Calculated properties

[PBE+D3(BJ)] 2H-WSSe (remark: without LO-TO splitting): ω_max(Γ) = 416 cm-1 [experiment: WSSe (Janus 2H-type monolayer, P3m1): highest zone-centre phonon = 423 cm⁻¹ (monolayer, 10 K, Raman)]
[MACE-MPA-0 (machine-learned potential)] tetragonal TiTaRu2 (P4/mmm, No. 123), at 2 GPa (remark: without LO-TO splitting): ω_max(Γ) = 275 cm-1
[SevenNet-l3i5 (machine-learned potential)] Mn2Ni4ZnSi (R-3m) (remark: without LO-TO splitting): ω_max(Γ) = 285 cm-1
[r2SCAN] NiAs-type NiTe (P63/mmc) (remark: without LO-TO splitting): ω_max(Γ) = 192 cm-1
[PBEsol] orthorhombic ScNbSi2 (Pmn21, No. 31), -2.4% biaxial strain in the (010) plane (remark: without LO-TO splitting): ω_max(Γ) = 452 cm-1
[SevenNet-l3i5 (machine-learned potential)] orthorhombic CaSrTi2O6 (Amm2, No. 38) (remark: without LO-TO splitting): ω_max(Γ) = 747 cm-1
[PET-OMat-S (machine-learned potential)] Mg4MnN4 (P-43m) (remark: without LO-TO splitting): ω_max(Γ) = 592 cm-1
[r2SCAN] L10 NiCu (P4/mmm, No. 123) (remark: without LO-TO splitting): ω_max(Γ) = 288 cm-1